Calculated properties

Tl2InReO6 [Fm-3m]
functional: r2SCAN+rVV10
volume: 13.4 Å³ per atom

rhombohedral Ba2Ag17 [R-3m, No. 166]
functional: r2SCAN+rVV10
shear modulus: 27 GPa
Young's modulus: 73 GPa

monoclinic La3FeO5 [Pm, No. 6]
functional: r2SCAN+U
density: 5.79 g/cm³
energy above competing phases: 123 meV/atom

orthorhombic Ba2ZnP2 [Ibam, No. 72]
functional: LAK
volume: 29.5 Å³ per atom

orthorhombic lanthanum(III) sulfate [C222, No. 21]
functional: PET-MAD, Reuss's bound at 300 K (on a structure that the potential relaxed and DFT didn't)
Reuss bulk modulus at 300 K by a learned potential: 57 GPa

orthorhombic Cs2CrF4 [Cmce, No. 64]
functional: r2SCAN+U
remark: the magnetic order is undecided
magnetic moment: 0.57 μB per atom

orthorhombic Pd2Zn [Pnma, No. 62]
functional: DFT-r2SCAN
formation energy: -0.48 eV per atom

monoclinic SiH2(NH2)I [C2/m, No. 12]
functional: r2SCAN+D4
density: 2.74 g/cm³
energy above competing phases: 72 meV/atom

tetragonal Be2NI [P-42_1m, No. 113]
functional: DFT-HSE06
calculated least direct gap: 2.02 eV

scheelite-type KOsO4
functional: DFT-HSE06
volume: 17.9 Å³ per atom

rhombohedral KAu3S2 [R-3m, No. 166]
functional: DFT-HSE06
calculated band gap: 1.97 eV

cubic NaLiSr2F6 [Fm-3m, No. 225]
functional: DFT-PBE
formation energy: -3.30 eV per atom

CoNi2Be7 [P4/mmm]
functional: DFT-r2SCAN
shear modulus: 109 GPa
Young's modulus: 268 GPa

CoO(OH) [Cmc21]
functional: HSE06+D3
volume: 7.7 Å³ per atom
observed: CoO(OH) (P63/mmc): volume 7.77 Å³/atom (diffraction)

orthorhombic LiZn2AlS4 [Pmn2_1, No. 31]
functional: G0W0 with spin-orbit coupling
calculated band gap: 4.75 eV

monoclinic FeVF6 [P2/c, No. 13]
functional: r2SCAN+rVV10
magnetic moment: 0.00 μB per atom

monoclinic NaCa3MnO5 [C2/m, No. 12]
functional: r2SCAN+U
magnetic moment: 0.00 μB per atom

tetragonal Sr4BiNTe [I4mm, No. 107]
functional: r2SCAN+rVV10
magnetic moment: 0.00 μB per atom

rhombohedral Cs2RbAu3As2 [R-3m, No. 166]
functional: DFT-HSE06
calculated band gap: 1.82 eV

orthorhombic Ag2CdSiS4 [Pmn2_1, No. 31]
functional: DFT-HSE06
volume: 22.5 Å³ per atom

CaGaSiH [P3m1]
functional: DFT-r2SCAN
density: 3.39 g/cm³
energy above competing phases: 16 meV/atom
cohesive energy: 3.44 eV/atom

hexagonal Bi2Cd3I12 [P622, No. 177]
functional: DFT-HSE06
calculated least direct gap: 3.65 eV

SiO2 [I-43m]
functional: DFT-PBE
density: 1.72 g/cm³
energy above competing phases: 6 meV/atom
cohesive energy: 6.38 eV/atom
observed: SiO2 (hexagonal): density 2650 kg/m³ (298 K); SiO2 (α): cohesive energy 1851 kJ/mol (0 K, from formation enthalpies)

monoclinic EuBe3Al2O7 [Cm, No. 8]
functional: DFT-r2SCAN
calculated least direct gap: 1.78 eV

Sr3La2I6Br6 [P6/m]
functional: r2SCAN+rVV10
density: 2.86 g/cm³
cohesive energy: 3.87 eV/atom

monoclinic Ca2MnCrO6 [C2/m, No. 12]
functional: r2SCAN+U
calculated band gap: 0.58 eV

LiTaN2 [I41/amd]
functional: DFT-HSE06
calculated least direct gap: 1.09 eV

Sr5V2P2O6 [P63/mmc]
functional: r2SCAN+U
calculated least direct gap: 0.27 eV

orthorhombic GeSiH2Cl6 [Pmc2_1, No. 26]
functional: r2SCAN+rVV10
density: 2.20 g/cm³
energy above competing phases: 35 meV/atom
cohesive energy: 3.15 eV/atom

trigonal VW4S8Cl2 [P3m1, No. 156]
functional: r2SCAN+rVV10
calculated least direct gap: 0.88 eV

tetragonal MnFePt2 [P4/mmm, No. 123]
functional: r2SCAN+rVV10
magnetic moment: 0.00 μB per atom

KMnF3 [Cmcm]
functional: r2SCAN+U
magnetic moment: 0.00 μB per atom